We ran DFT-PBEsol on RbCa2TaO5 (Immm) and found that its volume per atom is 14 Å^3/atom.

When ScGaAl2N4 (P4mm) (at 4 GPa) is calculated with DFT-PBEsol, the volume per atom is 9 Å^3/atom.

When Ti₆N (P-31m) (+1% biaxial strain parallel to (0001)) is calculated with PET-OMat-S (machine-learned potential), the volume per atom is 16 Å^3/atom.

We ran SG4 on MgPtAgIn (F-43m) and found that its volume per atom is 17 Å^3/atom.

When trisilver arsenate (P-43n) (+3% biaxial strain parallel to (001)) is calculated with DFT-r2SCAN, the volume per atom is 15 Å^3/atom. In the lab, unstrained Ag3AsO4 (P-43n) shows a volume of 14.31 Å³/atom (diffraction).

We ran DFT (LDA) on MnLa₂Ba (R3m) (remark: doubtful: it relaxed to a cell whose proportions differ from the given one's by over 8%) and found that its volume per atom is 31 Å^3/atom.

We ran DFT-r2SCAN on lithium caesium sulphate (F-43m) and found that its volume per atom is 17 Å^3/atom. Experimentally, CsLiSO4 (Pnma) has a volume of 16.19 Å³/atom (diffraction).

When B2Al2PAs3 (Cm) is calculated with DFT-r2SCAN, the volume per atom is 18 Å^3/atom.

When Pt₃SnS₈ (P-3m1) is calculated with HSE06+D3(BJ), the volume per atom is 18 Å^3/atom.

We ran DFT-PBEsol on NiCaSi₂ (C2/m) and found that its volume per atom is 17 Å^3/atom.

When Hf3Au (Pm-3n) is calculated with PET-OMAD-S (machine-learned potential), the volume per atom is 20 Å^3/atom.

When RuNO₂F₆ (Cmmm) (at a pressure of 1.5 GPa) is calculated with rVV10 (remark: doubtful: it relaxed to a cell whose proportions differ from the given one's by over 8%), the volume per atom is 12 Å^3/atom.

When GaNa₄I₅ (C2/m) is calculated with r²SCAN+rVV10, the volume per atom is 33 Å^3/atom.

When Mg3ZnO4 (Pmm2) (at 12 GPa) is calculated with DFT-r2SCAN, the volume per atom is 10 Å^3/atom.

We ran r²SCAN+rVV10 on GaFe₇ (I4/mmm) (-1.5% biaxial strain parallel to (110)) and found that its volume per atom is 12 Å^3/atom.

We ran optB86b-vdW on Nb₃CN₂ (Amm2) and found that its volume per atom is 12 Å^3/atom.

When Hg₃Te₂Cl₂ (I2₁3) is calculated with r²SCAN+D3(BJ), the volume per atom is 29 Å^3/atom. Experiment gives it a volume of 29.01 Å³/atom (diffraction).

We ran DFT-r2SCAN on magnesium orthovanadate (Cmce) and found that its volume per atom is 11 Å^3/atom.

When Fe₂Mn₄GeSi (P-4m2) is calculated with DFT-r2SCAN (remark: doubtful), the volume per atom is 12 Å^3/atom.

We ran DFT-HSE06 on GaAl3N3P (Amm2) and found that its volume per atom is 13 Å^3/atom.

When RbClF (I4/mmm) is calculated with MS0, the volume per atom is 25 Å^3/atom.

We ran MS1 on Al₂Zn₂O₅ (Ima2) and found that its volume per atom is 10 Å^3/atom.

When TlAl₂Ir₃Mn₃Ta₃ (Imm2) is calculated with HISS, the volume per atom is 15 Å^3/atom.

We ran DFT-HSE06 on low-pressure magnesium boronitride (+0.8% biaxial strain parallel to (10-10)) and found that its volume per atom is 12 Å^3/atom. When unstrained Mg3BN3 (P63/mmc) is measured, the volume is 12.46 Å³/atom (diffraction).

When Cs₄H₂ClBr (P2/m) (at a pressure of 6 GPa) is calculated with DFT-HSE06, the volume per atom is 29 Å^3/atom.

When Sn5GeSi3C (Cm) is calculated with PET-MAD-S 1.6 (machine-learned potential), the volume per atom is 25 Å^3/atom.

When Pt₃NiTi (Cm) is calculated with SevenNet-l3i5 (machine-learned potential), the volume per atom is 15 Å^3/atom.

When GaNiCuBa (R3m) is calculated with DFT-r2SCAN, the volume per atom is 22 Å^3/atom.

When InAcTe₂ (P2₁/m) is calculated with MACE-MPA-0+D3(BJ) (machine-learned potential), the volume per atom is 32 Å^3/atom.

When Zn₃BeSe₃Te (P3m1) is calculated with DFT-r2SCAN, the volume per atom is 23 Å^3/atom.

We ran DFT-r2SCAN on CaMgO2 (Pmmn) (+0.8% biaxial strain in the (001) plane) and found that its volume per atom is 12 Å^3/atom.

We ran MACE-MPA-0 (machine-learned potential) on AlPtMoW (F-43m) and found that its volume per atom is 15 Å^3/atom.